Calculated properties

Calculations on Rb2NaMn3F12 in P-1 with hybrid DFT (HSE06) yield a calculated E$_g$ of 3.63 eV.

Calculations on Cl$_9$KMn$_2$Rb$_3$ in P$\bar{3}$m1 with r²SCAN+U+rVV10 yield a calculated E$_g$ of 0.00 eV.

With hybrid DFT (HSE06), we obtain for I$_3$Ir in R$\bar{3}$ a calculated E$_g$ of 2.31 eV. Measurements on I3Ir (C2/m) find a band gap of 1.49 eV (powder, 295 K, diffuse reflectance).

With hybrid DFT (HSE06), we obtain for CoTe$_2$Ti in Cmce a calculated E$_g$ of 0.00 eV.

Calculations on Ba2BePaS5 in P21 with hybrid DFT (HSE06) yield a calculated E$_g$ of 1.58 eV.

Calculations on Ga$_4$La$_2$MnPt$_3$ in P$\bar{4}$m2 with DFT (r2SCAN) yield a calculated E$_g$ of 0.00 eV.

Calculations on F$_2$IK in R$\bar{3}$m with hybrid DFT (HSE06) yield a calculated E$_g$ of 3.07 eV.

With hybrid DFT (HSE06), we obtain for B$_{36}$CSc$_2$Si$_9$ in Cm a calculated E$_g$ of 1.40 eV.

Calculations on AgBr$_3$GaI in P1 with hybrid DFT (HSE06) yield a calculated E$_g$ of 3.76 eV.

With hybrid DFT (HSE06), we obtain for Ag$_6$F$_2$SSe in P1 a calculated E$_g$ of 1.29 eV.

With hybrid DFT (HSE06), we obtain for C$_{17}$H$_{17}$ClN$_2$O$_3$ in P$\bar{1}$ a calculated E$_g$ of 3.48 eV.

With hybrid DFT (HSE06), we obtain for AgAlF$_6$Ni in P$\bar{3}$1c a calculated E$_g$ of 4.90 eV.

With hybrid DFT (HSE06), we obtain for ClCoSe in P3m1 a calculated E$_g$ of 2.40 eV.

With hybrid DFT (HSE06), we obtain for Mn2F5 in C2/c a calculated E$_g$ of 0.00 eV.

With hybrid DFT (HSE06), we obtain for S$_4$SnZr in Pmn2$_1$ a calculated E$_g$ of 0.93 eV.

With hybrid DFT (HSE06), we obtain for Ga$_2$O$_3$ in Cmc2$_1$ a calculated E$_g$ of 4.35 eV. In experiments on Ga2O3 (β, monoclinic), the band gap is 4.6 eV (direct, approximate).